Computed values

- VAlO4 in P2/c, No. 13: DD-RSH-CAM+SOC theoretical direct gap E_g,dir 3.731 eV
- Cu3Au-type Ni3Pt, +2% biaxial strain in the (110) plane: LDA density of electronic states g(E) within roughly 0.2 eV on either side of the Fermi level 1.784 states/eV per atom, mean carrier speed at the Fermi energy 2.352 10⁵ m/s, DOS spin polarization near E_F -50.88 %, largest on-site spin moment 0.583 μB, strain energy 12.43 meV atom⁻¹, mean in-plane stress (negative in compression) 8.671 GPa
- MgCdSTe in Pmm2, No. 25, -0.75% biaxial strain in the (100) plane: LDA average volume per atom 27.7 Å³ per atom
- ordered CdSe0.6Te0.4 in Imm2, No. 44, +0.8% biaxial strain in the (010) plane: r²SCAN lowest optical phonon frequency at Γ (imaginary shown as negative) 30.21 cm-1
- TaNbCu3Ti3 in P4mm: r²SCAN lowest optical phonon frequency at Γ (imaginary shown as negative) 95.01 cm-1
- baddeleyite-type HfO2, at 4 GPa: WC theoretical direct gap E_g,dir 4.136 eV [experiment: HfO2 (monoclinic, P21/c) at ambient pressure: smallest direct gap 5.61 eV (powder, 300 K, diffuse reflectance)]
- SrSnWO6 in P312: HSE theoretical direct gap E_g,dir 4.246 eV, VRH shear modulus G 42.87 GPa, Young's modulus (Voigt–Reuss–Hill average) 112.0 GPa, stiffness matrix element C11 224.0 GPa, stiffness matrix element C12 115.9 GPa, stiffness matrix element C13 49.87 GPa
- Cu2CdSnSeSTe2 in Cm: HSE (remark: doubtful) theoretical direct gap E_g,dir 0.523 eV